Computed values

r2SCAN run on NbPt2 (space group P6/mmm), at 12 GPa finished: mean atomic volume = 15 A^3/atom; vs measured: NbPt2 (Immm) at ambient pressure: volume 15.60 Å³/atom (diffraction)
r2SCAN run on NiSn (space group P63/mmc, #194), cell parameters taken from AuSn finished: electronic density of states near the Fermi level (within about 0.2 eV) = 0.753 states/eV per atom, avg. Fermi velocity v_F = 5.463 10⁵ m/s, largest atomic spin magnetic moment = 0.000 μB
PBEsol run on In2S (space group P-3m1) finished: mean atomic volume = 24 A^3/atom
LDA run on BIn2Ir2 (space group Immm, #71), pressurized to 1.5 GPa finished: mean atomic volume = 15 A^3/atom
HSE06 run on Al2Co5Ni (space group I4/mmm, #139) finished: calculated band gap = 0.0 eV
optB88-vdW run on Bi2PtSr (space group Cmmm, #65) finished: heat of formation = -0.6 eV/atom
r²SCAN+rVV10 run on C2N2NiSSe (space group Cm, #8) finished: largest atomic spin magnetic moment = 1.465 μB
RPA@r²SCAN run on cubic SrF2 (space group Fm-3m) finished: heat of formation = -4.2 eV/atom; vs measured: formation enthalpy -1217.1 kJ/mol, or -4.2048 eV/atom (cubic, 298 K)
HSE06 run on TaWB2 (space group C2) finished: electronic density of states near the Fermi level (within about 0.4 eV) = 0.273 states/eV per atom, highest Gamma-point phonon wavenumber of the calculated cell = 683.9 cm^-1
r2SCAN run on tricalcium aluminate (space group I4/mmm, #139) finished: minimum optical phonon frequency ω_min at the Γ point (imaginary modes negative) = 129.8 cm^-1, direction-averaged optical dielectric constant = 3.379, direction-averaged n(0) = 1.838, birefringence Δn (n_e − n_o) = 0.028; vs measured: Ca3Al2O6 (cubic, Pa-3): refractive index 1.71 (at 589 nm, light microscopy)
PET-OMat-S (machine-learned potential) run on Ag3CaMg2 (space group P4/mmm, #123) finished: incompressibility = 51 GPa
PBEsol run on AlBa2Ga (space group R3m, #160) finished: basal-plane resistivity scaling figure of merit (ρ_0λ) = 58.58 10⁻¹⁶ Ω m², ρλ figure of merit for c-axis transport = 62.36 10⁻¹⁶ Ω m², ν_VRH = 0.282
PBEsol run on P2SeTeTi2 (space group Imm2, #44), cell parameters taken from Zr2P2TeSe finished: minimum optical phonon frequency ω_min at the Γ point (imaginary modes negative) = 107.7 cm^-1
r2SCAN run on N5Sc3Y2 (space group Immm, #71) finished: hole conductivity effective mass (directional harmonic mean) = 0.365 m₀, polycrystalline shear modulus in the Voigt-Reuss-Hill approximation = 144.8 GPa, E_VRH = 346.9 GPa, ν_VRH = 0.198, v_L (polycrystal) = 8.786 km s⁻¹
PBEsol run on Pd5PtTa4 (space group Cmmm, #65) finished: mean atomic volume = 16 A^3/atom
r2SCAN run on Mo2NbRh (space group Ama2, #40) finished: electronic density of states near the Fermi level (within about 0.2 eV) = 1.108 states/eV per atom
SevenNet-0 (machine-learned potential) run on CaNiZn4 (space group P-6m2, #187) finished: mean atomic volume = 17 A^3/atom
PET-MAD-S 1.6 (machine-learned potential) run on Al3As3GaP (space group Pmm2, #25) finished: mean atomic volume = 22 A^3/atom
PBEsol run on AlAuIn2O6 (space group P-1, #2) finished: mean atomic volume = 11 A^3/atom
PBEsol run on barium sulfate (space group Cmcm, #63) finished: heat of formation = -2.3 eV/atom; vs measured: BaSO4 (Pnma): formation enthalpy -1473.2 kJ/mol (298 K)
r2SCAN run on Hg2In3Na3Te8 (space group P-4, #81) finished: heat of formation = -0.6 eV/atom
HISS run on CNNb2 (space group I41/amd, #141) finished: calculated band gap = 0.0 eV
r2SCAN run on CuOScTe (space group P4/nmm, #129) finished: heat of formation = -1.9 eV/atom
PET-OMat-S+D3(BJ) (machine-learned potential) run on α-rubidium telluride finished: mean atomic volume = 45 A^3/atom
vdW-DF2 run on SeTeZn2 (space group P4/mmm, #123) finished: heat of formation = -0.3 eV/atom
r2SCAN run on GeSi2Sn (space group R3m, #160), pressurized to 4 GPa finished: unit-cell parameter a = 4.004 Å, length of lattice vector c = 19.84 Å, ρ = 4.478 g cm⁻³, average nearest-neighbor distance = 2.411 Å, min. Ge–1NN distance = 2.354 Å, maximum distance from Ge to its first-shell neighbors = 2.526 Å
LDA run on CdGaSbSe (space group R3m, #160) finished: mean atomic volume = 27 A^3/atom
MACE-MPA-0 (machine-learned potential) run on Fe3Ni (space group Pmmm, #47) (remark: doubtful: it relaxed to a cell whose proportions differ from the given one's by over 8%) finished: mean atomic volume = 12 A^3/atom
AM05 run on iron chromium sulfide (space group C2/m, #12) finished: electronic density of states near the Fermi level (within about 0.2 eV) = 0.778 states/eV per atom
PBEsol run on BaRaSe2 (space group Pmmn, #59), superlattice with a 2 + 2 repeat (remark: doubtful) finished: electron band mass = 0.41 m₀
SOGGA run on beta-lead dioxide, +1.5% uniaxial deformation along [100], cell otherwise fixed (remark: without LO-TO splitting) finished: ω_max(Γ) = 604 cm^-1; vs measured: unstrained PbO2 (P42/mnm): highest zone-centre phonon 653 cm⁻¹ (Raman)
AM05 run on MgZn2Se3 (space group P31m) finished: hole conductivity effective mass (directional harmonic mean) = 0.356 m₀